First-principles data

Formula & Space group & System & Theory & Remark & Result & experimental value \\
\hline
Ti2TaW3 & P3m1 & - & EAM (force field) & - & bulk modulus K 184 GPa & - \\
orthorhombic K$_{3}$AuGe$_{4}$ & #59 & - & DFT-r2SCAN & - & lattice constant a 6.690 Å; lattice parameter b 11.89 Å; lattice constant c 6.098 Å; ρ 4.140 g/cc; average nearest-neighbour interatomic distance 2.840 Å; average distance between Ge and its 4 nearest neighbours 2.611 Å & a = 6.655, b = 11.911, c = 6.081 Å (diffraction, on the paper's own axes) \\
tetragonal Al$_{5}$P$_{4}$As & #82 & (100)-oriented surface, thickness t = 4.4 Å & DFT-HSE06 & - & ionisation energy 5.91 eV & - \\
AlBN$_{2}$ & - & freestanding sheet & r2SCAN+D4 & doubtful: it includes the strain energy of another functional's geometry & E$_{mix}$ (reference: BN and AlN sheets of the same type) 300.4 meV per atom & - \\
cubic Ni$_{2}$SiO$_{4}$ & #227 & Al atom occupying a Si lattice site (Al$_{Si}$), 1 out of 4 & DFT-PBEsol & - & substitutional energy 0.32 eV & - \\
monoclinic Sn$_{2}$SSe$_{3}$ & #11 & - & PBE+D3(BJ) & - & electron band mass 0.30 m0 & - \\
In3P2Sb & Imm2 & (010) surface, 12.9 Å film & AM05 & - & ionisation energy 4.47 eV & - \\
Bi$_{2}$Sb$_{2}$Se$_{2}$STe$_{3}$ & - & freestanding sheet & DFT-HSE06 & doubtful: it includes the strain energy of another functional's geometry & E$_{mix}$ (reference: Bi$_{2}$Sb$_{2}$Se$_{3}$Te$_{3}$ and Bi$_{2}$Sb$_{2}$S$_{3}$Te$_{3}$ sheets of the same type) -1.995 meV per atom & - \\
triclinic GaAl$_{4}$AsSb$_{4}$ & #1 & (010)-oriented surface, thickness t = 4.3 Å & DFT-r2SCAN & - & surface formation energy 0.54 J/m^2 & - \\
cubic HfOS & #198 & (001)-oriented surface, thickness t = 11.3 Å & DFT (LDA) & doubtful: it includes the strain energy of another functional's geometry & surface formation energy 1.87 J/m^2 & - \\
orthorhombic Sc$_{3}$AlN$_{4}$ & #47 & neutral Sc-on-Al antisite (Sc$_{Al}$), +0.75% equibiaxial strain in (100) ∥ cubic {110}, supercell size: 32 atoms & DFT-PBEsol & - & average outward breathing displacement of the defect's nearest neighbours 0.058 Å; max. displacement of host atoms 0.072 Å & - \\
tetragonal BaFe$_{2}$PAs & #107 & - & PET-OMat-S (machine-learned potential) & - & heat of formation -0.67 eV atom⁻¹ & - \\
chalcopyrite InGaP2 & I-42d & - & DFT-PBEsol & - & heat of formation -0.30 eV atom⁻¹ & - \\
zinc-blende GaN & #216 & neutral Ga vacancy (V$_{Ga}$), periodic cell with 32 atoms & r2SCAN+D4 & - & computed largest E$_{g}$ near the Fermi energy 1.198 eV; computed ε(lowest unoccupied) − ε(highest occupied) 0.638 eV & undoped GaN (zincblende, F-43m): band gap 3.3 eV (0 K) \\
rhombohedral NaLiTaNbO$_{6}$ & #146 & Pb atom occupying a Li lattice site (Pb$_{Li}$), 1 out of 4 & DFT-PBEsol & - & lattice constant a 5.468 Å; lattice constant c 13.71 Å; mean distance between the dopant and its 6 nearest neighbours 2.559 Å; relative change in volume per atom 4.333 % & - \\
trigonal ZrNbCN & #156 & - & DFT-PBEsol & without LO-TO splitting & ω$_{max}$(Γ) 710 1/cm & - \\
tetragonal CuBi$_{2}$ & #140 & - & DFT-PBEsol & - & heat of formation 0.16 eV atom⁻¹ & - \\
AlAs & - & (110) slab, roughly 14 Å in thickness, outermost As sites occupied by N & DFT-HSE06 & - & conduction band minimum below the vacuum level 4.50 eV & - \\
rhombohedral NiPd & #166 & (11$\bar{2}$0)-oriented surface, thickness t = 5.3 Å & DFT (LDA) & - & work function φ 5.12 eV & - \\
MgCrPCl & Pmm2 & - & DFT-PBEsol & - & electronic DOS in a window of about ±0.4 eV centered on the Fermi energy 0.372 states/eV per atom; spin polarisation in the vicinity of the Fermi level 98.82 %; largest atomic spin magnetic moment 3.524 μB & - \\
ZnSiN2 & R3m & C substituting for N (next to 1 Si), 1 in 14 & DFT-PBE & doubtful: the moment doesn't fit the electron count, so bands are partly filled on this k-mesh & net magnetic moment of the simulation cell (spin only) 0.777 μB; largest atomic spin magnetic moment 0.157 μB & - \\
HgGaAlO4 & R3m & (11-20) surface, 4.7 Å film & DFT (LDA) & - & ionisation energy 6.91 eV & - \\
trigonal BeCdHgSe$_{3}$ & #156 & (11$\bar{2}$0)-oriented surface, thickness t = 4.1 Å & DFT-PBEsol & - & ionisation energy 5.91 eV & - \\
In5GaAs2P4 & P1 & - & DFT-PBEsol & - & bulk modulus K 65 GPa & - \\